Computed values

Within DFT (r2SCAN), the (010) surface of Al2SrBa2As4 (C2/m, #12) (4.2 Å thin film) is found to have a calculated band gap of 1.65 eV.

Ru3Ta2La (P4/mmm, #123) was studied in hybrid DFT (HSE06), where its calculated band gap equals 0.00 eV.

The (10-11) surface of Mo3N2 (R-3c) (6.2 Å film) was studied in HSE03, where its calculated band gap equals 0.00 eV.

Within DFT (PBEsol), a (10-10) film of Ba2LaAg6 (about 7 Å thick ({11-20} on the underlying hexagonal axes), with Au for the outermost Ag) is found to have a calculated band gap of 0.00 eV.

Within HISS, the (100) surface of AuPt4 (I4/m, #87) (9.4 Å thin film) is found to have a calculated band gap of 0.00 eV.

ordered Ir2Si0.75Ge0.25 (Pm, #6) was studied in HSEsol+SOC, where its calculated band gap equals 0.00 eV.

Within PBEsol+D3, ordered Ba0.5Ca0.5F (R-3m, #166) is found to have a calculated band gap of 0.00 eV.

Within mBEEF, chalcopyrite Ga0.5Al0.5As is found to have a calculated band gap of 1.75 eV.

Within HISS+SOC, the (010) surface of ZnHgBe2Se4 (Cm, #8) (3.9 Å thin film) is found to have a calculated band gap of 3.83 eV.

Within MS0, Sc6PtSe2 (P-62m) is found to have a calculated band gap of 0.00 eV.

Within HISS, the (110) surface of PdPt2Fe3 (P4/mmm, #123) (7.6 Å thin film) is found to have a calculated band gap of 0.00 eV.

Within HISS+SOC, the (101) surface of La2Ni2O5 (P42/m) (8.3 Å film) is found to have a calculated band gap of 3.51 eV.

The (10-10) surface of Zn6Se5Te (P31m, #157) (18.1 Å thin film) was studied in hybrid DFT (HSE06), where its calculated band gap equals 2.58 eV.

CsLiHgSe2 (I-4m2) was studied in HSE12s, where its calculated band gap equals 1.86 eV.

Within HSE12s, the (11-20) surface of ZnCo3 (P-6m2, #187) (6.3 Å thin film) is found to have a calculated band gap of 0.00 eV.

Within OFR2, Al3Pt2Ni2Si5 (Fmm2, #42) is found to have a calculated band gap of 0.00 eV.

Within DFT (PBEsol), the (001) surface of CuPt3Mn (Cmcm, #63) (5.8 Å thin film) (remark: not the ground state) is found to have a calculated band gap of 0.00 eV.

The (001) surface of Zn3CuPt (C2/c, #15) (6.5 Å thin film) was studied in r2SCAN+SOC, where its calculated band gap equals 0.00 eV.

Within DFT (r2SCAN), a (10-10)-cut slab of Ga2Ag2MgSr (film thickness ~12 Å) is found to have a calculated band gap of 0.00 eV.

The (100) surface of Nb2Au (P4/nmm) (6.7 Å film) was studied in DFT (PBEsol), where its calculated band gap equals 0.00 eV.

Within r2SCAN+rVV10, the (001) surface of ZnRh2 (I4/mmm, #139) (16.4 Å thin film) is found to have a calculated band gap of 0.00 eV.

Within N12, the (0001) surface of Pt6Y2P (R-3m, #166) (17.0 Å thin film) is found to have a calculated band gap of 0.00 eV.

The (10-11) surface of V2Pd2C (R-3m) (4.9 Å film) was studied in hybrid DFT (HSE06), where its calculated band gap equals 0.00 eV.

Within r2SCAN0, half-Heusler IrHfAs is found to have a calculated band gap of 1.10 eV.

Within rev-vdW-DF2, the (0001) surface of Ag3CuIn3 (P63/mmc) (11.2 Å film) is found to have a calculated band gap of 0.00 eV.

An ultrathin sheet of Sc2S2BrI (Pmm2, #25) (number of layers: 1) was studied in HSEsol, where its calculated band gap equals 2.84 eV.

Within hybrid DFT (HSE06), a (100)-cut slab of Ca4Sr8Ba (roughly 7 angstroms thick, using the ordered phase's crystallographic axes, outermost calcium atoms replaced by sodium) is found to have a calculated band gap of 0.00 eV.

Within HSEsol, the (001) surface of Cu3Ti-type SnCu3 (14.3 Å thin film) is found to have a calculated band gap of 0.00 eV. Experimentally, bulk SnCu3 (Cmcm) has a band gap of 0 eV (metallic, no gap).

Within DFT (r2SCAN), the (010) surface of VMo2 (Cmcm) (19.5 Å film) is found to have a calculated band gap of 0.00 eV.

The (010) surface of GaInPSb (Cm, #8) (10.6 Å thin film) was studied in hybrid DFT (HSE06), where its calculated band gap equals 1.35 eV.

Within hybrid DFT (HSE06), CuAuLa2 (Pmn2_1, #31) is found to have a calculated band gap of 0.00 eV.

Within hybrid DFT (HSE06), the (100) surface of CuIr2O6 (P4_2/mnm, #136) (6.7 Å thin film) is found to have a calculated band gap of 0.00 eV.